At the an estimate of Eu²⁺'s light (r2SCAN+U ΔSCF and a learned potential's force constants) level, KNaS (#62) shows an estimated Stokes shift of Eu²⁺ of 0.20 eV and an estimated width of Eu²⁺'s emission band at 300 K of 176 meV.
According to r2SCAN+rVV10, the (101̄2) facet of CeRhSb (#194) has a surface energy of 1.0 J/m2.
At the GGA-PBEsol level, Ta5Ni6Sn6 (Cm) shows a density of 10.66 g/cm³ and a states at Fermi level of 0.30 per eV per atom.
According to r²SCAN, the (112) facet of HfCuGe₂ (#129) (remark: on (112), with the saddle 0.46 eV below the gas) has a barrier to splitting gaseous NH3 in r2SCAN of 0.00 eV.
According to PBE0, LiBiZrF₈ (#82) has a calculated band gap of 8.1 eV.
At the drift-diffusion with the PBEsol barrier (HSE06 oxide band edges) level, the 1.4 nm HfO₂ film on 0.4 nm SiO₂ with a top electrode of TaC, 2 N in the oxygen atomic layer and 3 Ru in the contact layer shows a threshold voltage of 0.128 V and a channel charge of 13.2 10¹²/cm².
When KTcO4 (I41/a) is measured, the volume is 16.99 Å³/atom (diffraction). At the r²SCAN level, scheelite-type KTcO₄ (#88) shows a volume of 17 Å³/atom.
According to VASP (PBEsol with hybrid band edges), BAs grown at 900 °C (anion share 1) with Be at a doping level of 10^18.45 cm⁻³ (remark: an upper limit) has a log10 of the compensating charge per cm³ of 12.
According to VASP (PBEsol with hybrid band edges), SnS doped to 10^18 cm⁻³ with sodium, grown at 300 °C in 10^−2 bar of hydrogen with the anion chemical potential a fraction 1 of the way from the anion-poor to the anion-rich limit, and subsequently annealed at 250 °C (remark: hydrogen from H2 or its compound with the anion, whichever gives it the lower chemical potential) has a log10 of the holes per cm³ of 18.38 and a supersaturation of -0.364 eV.
At the r2SCAN+rVV10 level, Ce2BiN2 (I4/mmm) shows a formation energy of -1.5 eV/atom.
According to r2SCAN+rVV10, Ag₂ZrBr₆ (#148) has an exfoliation energy of 13.2 meV/Å².
According to r²SCAN, the (0001) facet of BaSc₂Cu₇ (#166) (same facet, different termination) has a surface energy of 0.7 J/m2.
At the PBE barriers and bonds in kinetic Monte Carlo level, the Rh(100) surface at 630 K under an incident Rh flux of 0.5 ML/s shows a log10 of the islands per cm² of 12.52 and a seed left bare at 1 ML of 8.83 %.
According to r²SCAN, the neutral point defect V(O) in Ta₉O₂₁(AsO₄) (#82) has a change of the net moment by a vacancy of 0.00 μB.
At the VASP (PBEsol with hybrid band edges) level, WSe₂ grown at 740 °C (anion share 0.7) with Nb at a doping level of 10^19 cm⁻³ shows a log10 of the holes per cm³ of 18.17, an acceptor level of 0.139 eV, a log10 of the solubility per cm³ of 20.51 and a supersaturation of -0.687 eV.
According to r2SCAN+rVV10, Ba₂Cu₂ThTe₅ (#12) has a density of 6.69 g/cm³, an energy above competing phases of -15 meV/atom and a cohesive energy of 4.48 eV/atom.
According to GGA-PBE, Ni₂ZrSi (#225) has a magnetic moment of 0.0 μB/atom.
At the RPBE energies in a Boltzmann average over cells with 0 to 3 CO level, +2%-strained Pt/Ir(111) at 110 °C shows a CO coverage of 0.25 ML.
According to BEEF-vdW against the same mixture, CsAuSn₂ (#63) (compare: mixture) has an energy in BEEF-vdW above the mixture of its competing phases of 10 meV per atom.
At the VASP (PBE, initial state) level, HO–Si–Si–H dimers shows a Si 2p shift of the left atom of 0.55 eV and a Si 2p shift of the right atom of -0.09 eV.
At the r²SCAN level, the (100) facet of RbNaPd₄P₄ (#38) (same facet, different termination) shows a surface energy of 0.4 J/m2.
At the VASP (PBEsol) level, CuGaSe₂–CuInSe₂ alloy (10% CuInSe₂) doped with Zn to 10^15.7 cm⁻³, grown at 550 °C, anion share 1, copper share 1 and a hydrogen partial pressure of 10^0 bar, with a post-growth anneal at 350 °C shows a log10 of the holes per cm³ of 20.83, a log10 of the compensating charge per cm³ of 18.51 and a supersaturation of -0.950 eV.
At the r²SCAN level, HfPd₂Au (#139) shows a volume of 16 Å³/atom.
As measured, ZnO (P63mc) has an ionisation energy of 7.92 eV and an electron affinity of 4.2 eV. At the band alignment in G0W0 (on r2SCAN's bands) level, the (100) surface of ZnO (P42/mnm) shows an ionisation energy by G0W0 at the most stable face of 7.40 eV and an electron affinity by G0W0 of 4.49 eV.